triclinic silver copper indium telluride AgCu3In4Te8 (space group P1) was studied in DFT (r2SCAN), where its calculated largest spacing between adjacent energy levels near the Fermi level equals 0.435 eV and its calculated occupied-unoccupied gap equals 0.435 eV.

Within HSE03, Au_Li (site 2 of 2) in hexagonal LiO (dopant: Au, 2.78%) is found to have a calculated largest spacing between adjacent energy levels near the Fermi level of 3.906 eV and a calculated occupied-unoccupied gap of 3.906 eV. Measurements on undoped LiO (P63/mmc) find an optical gap of 3.0 eV (powder, 295 K, UV/Vis diffuse reflectance).

A neutral S vacancy (next to 3 Cd and 1 Hg) in CdHg2ZnS4 (space group R3m) (32-atom cell) was studied in evGW0@PBEsol, where its calculated largest spacing between adjacent energy levels near the Fermi level equals 1.332 eV and its calculated occupied-unoccupied gap equals 1.332 eV.

monoclinic copper tungsten oxide CuWO4 (space group P21/c) was studied in hybrid DFT (HSE06) (remark: not the ground state), where its calculated largest spacing between adjacent energy levels near the Fermi level equals 1.970 eV, its calculated occupied-unoccupied gap equals 1.970 eV and its highest spin moment of any atom equals 0.779 μB. In experiments on CuWO4 (P-1), the ordered moment is 0.67 μB (for Cu). In experiments on CuWO4 (phase not stated), the band gap is 2.3 eV (approximate, n-type).

A sheet of YI3 was studied in DFT (LDA), where its calculated largest spacing between adjacent energy levels near the Fermi level equals 3.029 eV and its calculated occupied-unoccupied gap equals 3.029 eV.

hexagonal indium aluminum oxide In3AlO6 (space group P-6m2) was studied in evGW@r2SCAN, where its calculated largest spacing between adjacent energy levels near the Fermi level equals 3.188 eV and its calculated occupied-unoccupied gap equals 3.188 eV.

Within hybrid DFT (HSE06), a neutral I vacancy (next to 2 Ga and 1 Y) in YGaI4 (space group C2/m) (36-atom cell) is found to have a calculated largest spacing between adjacent energy levels near the Fermi level of 1.803 eV, a calculated occupied-unoccupied gap of 0.000 eV and a highest spin moment of any atom of 0.102 μB.

Within DFT (PBEsol), Se_Cl in trigonal cesium yttrium tin chloride CsYSnCl6 (space group P312) (dopant: Se, 5.56%) is found to have a calculated largest spacing between adjacent energy levels near the Fermi level of 2.654 eV and a calculated occupied-unoccupied gap of 0.315 eV.

TiO2-II (space group Pbcn) was studied in hybrid DFT (HSE06), where its calculated largest spacing between adjacent energy levels near the Fermi level equals 4.216 eV and its calculated occupied-unoccupied gap equals 4.216 eV. As measured, TiO2 (Pbcn) has an optical gap of 3.18 eV (nanostructure, roughly, taken as an indirect gap, at an unstated temperature, by EELS and diffuse reflectance, on a nanocrystalline powder).

V_Al× (site 3 of 3) in monoclinic Al3PAs2 (space group C2) (periodic cell with 48 atoms) was studied in DFT (LDA), where its calculated largest spacing between adjacent energy levels near the Fermi level equals 1.044 eV and its calculated occupied-unoccupied gap equals 0.000 eV.

Within HSEsol, orthorhombic indium aluminum arsenide In3AlAs4 (space group Amm2) is found to have a calculated largest spacing between adjacent energy levels near the Fermi level of 0.763 eV and a calculated occupied-unoccupied gap of 0.763 eV.

monoclinic Na2GeO3 (space group Cm) was studied in hybrid DFT (HSE06), where its calculated largest spacing between adjacent energy levels near the Fermi level equals 4.914 eV and its calculated occupied-unoccupied gap equals 4.914 eV.